First-principles data

Mg4 Sc1 Sr1 in F-43m, uniaxially strained by +0.8% along [110] by BEEF-vdW => calculated band gap 0.00 eV
In1 Se3 in P1 by M08-HX => calculated band gap 3.79 eV
In5N3P2 in R-3m by AM05 (remark: doubtful) => electronic DOS in a window of about ±0.2 eV centered on the Fermi energy 0.236 states/eV per atom
C1 Nb1 Ta1 in Cm by AM05 (remark: doubtful: it includes the strain energy of another functional's geometry) => mixing energy relative to Nb2C and Ta2C in the P-31m structure -2.380 meV per atom
Cu2 La1 Lu1 O2 Se2 in P4mm, biaxial ε∥ = -2%, (100) plane by r2SCAN+D4 => total (electronic + ionic) dielectric constant 18.4
CaIrAg in Imma by vdW-DF-cx => calculated band gap 0.00 eV
Cd1 Pb1 S1 Se1 in P3m1 by DFT (PBEsol) => enthalpy of formation -0.53 eV/atom
Cd1 Mg2 S4 Zn1 in I-42m by DFT (PBEsol) (remark: without LO-TO splitting) => maximum zone-center phonon frequency (no LO-TO splitting) 347 cm-1
As1 In4 P2 Sb1 in P3m1 by r2SCAN+D3(BJ) (remark: doubtful: it includes the strain energy of another functional's geometry) => enthalpy of formation -0.29 eV/atom
Rh2PtNiAl4 in R-3m, +3% shear strain between [1-100] and [0001] by r2SCAN meta-GGA => calculated band gap 0.00 eV
HfS2 in R-3m, at 1.5 GPa by PET-OMat-S+D3(BJ) (machine-learned potential) => lowest optical phonon frequency at Γ (imaginary shown as negative) 147.9 cm-1
Hg1 Mg1 Te4 Zn2 in P3m1 by TASK => hole effective mass (harmonic mean over directions) 0.304 m₀
Cu1 Rb1 Te1 in P-6m2 by DFT (PBEsol) (remark: without LO-TO splitting) => maximum zone-center phonon frequency (no LO-TO splitting) 181 cm-1
hexagonal Fe3Sn, uniaxially strained by +1% along [1-100] by DFT (PBEsol) => lowest optical phonon frequency at Γ (imaginary shown as negative) 107.1 cm-1
half-Heusler HfPtGe in F-43m, +3.6% strain along the [001] axis, no transverse cell relaxation by r2SCAN meta-GGA => lowest optical phonon frequency at Γ (imaginary shown as negative) 152.9 cm-1
Cd3 Hg1 Mg1 Se5 in R3m by r2SCAN meta-GGA (remark: doubtful: two programs disagree under PBEsol) => κL along the c axis at room temperature 0.863 W/m-K
Al2 In2 N1 P3 in Pmm2, uniaxially strained by -3% along [010] by GFN1-xTB (tight binding) => lowest optical phonon frequency at Γ (imaginary shown as negative) 51.59 cm-1
lithium hexafluorogermanate (Li2GeF6) in P-31m, using the Li2PbF6 cell parameters by HSE06 hybrid DFT => calculated lowest direct band-gap energy E_dir 8.334 eV
Zn8SeTe7 in P3m1 by DD-r2SCANH => calculated lowest direct band-gap energy E_dir 1.908 eV
ZnHg3SSeTe2 in Cm by r2SCAN meta-GGA => enthalpy of formation -0.32 eV/atom
Cu1 Zn2 Zr1 in F-43m by DFT (PBEsol) => electronic DOS in a window of about ±0.2 eV centered on the Fermi energy 0.344 states/eV per atom, mean Fermi velocity ⟨vF⟩ 6.583 10⁵ m/s, GH 42.83 GPa, Young's modulus (Voigt–Reuss–Hill average) 115.5 GPa, C11 161.3 GPa, C12 109.4 GPa
F1 Mg1 O2 Sb1 in P2_1/m by rVV10 => hole effective mass (harmonic mean over directions) 1.778 m₀, GH 32.38 GPa, Young's modulus (Voigt–Reuss–Hill average) 82.49 GPa, Voigt-Reuss-Hill Poisson ratio ν_VRH 0.274
Rb2GeF2Cl4 in C2/m by PET-MAD-S 1.6 (machine-learned potential) => enthalpy of formation -2.07 eV/atom
ScHf3Zr2 in P-62m by DFT (PBEsol) => C33 181.6 GPa, C44 48.17 GPa, unscreened plasma energy averaged over polarisation directions 3.215 eV, bare in-plane plasma frequency ωp,ab 3.389 eV, unscreened plasma frequency along c 2.837 eV, (ρλ)_avg over directions 19.20 10⁻¹⁶ Ω m²
Be1 F1 H1 in I2_12_12_1 by r2SCAN meta-GGA => b-axis length 4.510 Å, unit-cell parameter c 6.799 Å, mass density 1.549 g/cm3, mean nearest-neighbour (NN) spacing 1.474 Å, d_min(F–first shell) 1.548 Å, maximum first-shell F–neighbour separation r_max 1.548 Å
NbPd in Pmma by DFT (PBEsol) => bulk elastic modulus 213 GPa
B4 Co2 Mo1 in Immm by DFT (PBEsol) => cell volume per atom 8.0 Å3/atom; vs measured: volume = 8.34 Å³/atom (diffraction)
Ag3 Ni1 Pd1 in P2/m by SevenNet-0 (machine-learned potential) => bulk elastic modulus 126 GPa
Cl6 Cs1 I1 in R-3m by r2SCAN meta-GGA => cell volume per atom 32.9 Å3/atom
Cu2 Se1 Sn1 Te3 Zn1 in Cm by HSE06 hybrid DFT (remark: doubtful) => calculated lowest direct band-gap energy E_dir 0.568 eV
Ni1 Sn2 in R-3m, using the AuSn2 cell parameters by MS2 (remark: doubtful) => mean Fermi velocity ⟨vF⟩ 7.355 10⁵ m/s
Ga1 Sc1 Ta1 in P4/nmm by DFT (PBEsol) => C44 55.55 GPa, unscreened plasma energy averaged over polarisation directions 3.633 eV, bare in-plane plasma frequency ωp,ab 4.354 eV, unscreened plasma frequency along c 1.299 eV, (ρλ)_avg over directions 18.66 10⁻¹⁶ Ω m², basal-plane resistivity scaling figure of merit (ρ0λ) 13.38 10⁻¹⁶ Ω m²